How well do first-principles methods describe C6H3ONCl4 (P-1)?

Volume. Calculations give 14.69 Å³/atom with r2SCAN+rVV10. In the lab it is 15.22 Å³/atom (100 K, diffraction).